Simulation summary

Compound	Symmetry	System	lab value	Method	Remark	Result
HgGeZn2Te4	C2/m	-	-	LDA	doubtful: it includes the strain energy of another functional's geometry	heat of formation -0.1 eV/atom
Ag1 As1 Cu2 Se4	P-42m	-	-	PBEsol	-	lowest Γ-point phonon frequency excluding acoustic modes (imaginary reported as negative) 39.98 1/cm
Cr1 Ge4 Ni1 Y2	Amm2	-	-	SevenNet-0 (machine-learned potential)	not the ground state; without LO-TO splitting	highest optical phonon frequency at Γ 291 1/cm
wolframite-type NiMoO4	P2/c	-0.8% uniaxial strain along [010]	unstrained NiMoO4 (C2/m): ordered moment = 1.45 μB (for Ni, 1.5 K, neutron powder diffraction)	r2SCAN	-	largest local magnetic moment (spin contribution) 1.636 Bohr magnetons; E_strain 0.421 meV per atom; uniaxial stress (+ tensile, − compressive) -1.419 GPa
CrO	P42/mmc	-	-	PBEsol	not the ground state	mean atomic volume 11 Å³ per atom
C2 Ti1 Zr2	Immm	+1% (001) biaxial strain	-	HSE06	-	mean density of states in a window of roughly ±0.2 eV centred on EF 0.394 states/eV per atom; E_strain 3.847 meV per atom; average in-plane normal stress (+ tensile, − compressive) 4.206 GPa
V11Fe	Immm	-	-	PBEsol	-	mean atomic volume 13 Å³ per atom
Ag1 Au1 Zr6	Pm-3	-	-	MS2	doubtful: it includes the strain energy of another functional's geometry	heat of formation -0.2 eV/atom
Cd2SeTe	P4/nmm	-	-	r2SCAN+rVV10	-	mean density of states in a window of roughly ±0.2 eV centred on EF 0.218 states/eV per atom
Cs1 In1 Te1	Cmcm	-	-	r2SCAN	-	heat of formation -0.8 eV/atom
Sc4FeZn3	P4/mmm	-	-	PET-OMat-S (machine-learned potential)	-	mean atomic volume 18 Å³ per atom
L10 CoPd	-	-	-	PET-OMat-S (machine-learned potential)	-	lowest Γ-point phonon frequency excluding acoustic modes (imaginary reported as negative) 157.5 1/cm
Cr1 Pd2 Zn6	C2/m	in the CrPd2Au6 lattice	-	MS-PBEl	-	magnetization M 0.5 μB per atom
Mg1 Pt1 Rh1 Sc1	P-42m	-	-	PBEsol	-	mean density of states in a window of roughly ±0.4 eV centred on EF 0.357 states/eV per atom; highest Gamma-point phonon wavenumber of the calculated cell 339.9 1/cm
pyrite iridium(IV) selenide	-	-	-	PBEsol	-	ν_VRH 0.309; isotropic aggregate VP 4.759 km s⁻¹; shear sound speed (polycrystalline) 2.501 km s⁻¹; elastic-constant Debye temperature TD 317.2 K
Cd3 Hg2 S1 Se4	R3m	under uniaxial strain of +2% in the [0001] direction	-	PBEsol	-	E_strain 1.951 meV per atom; uniaxial stress (+ tensile, − compressive) 1.195 GPa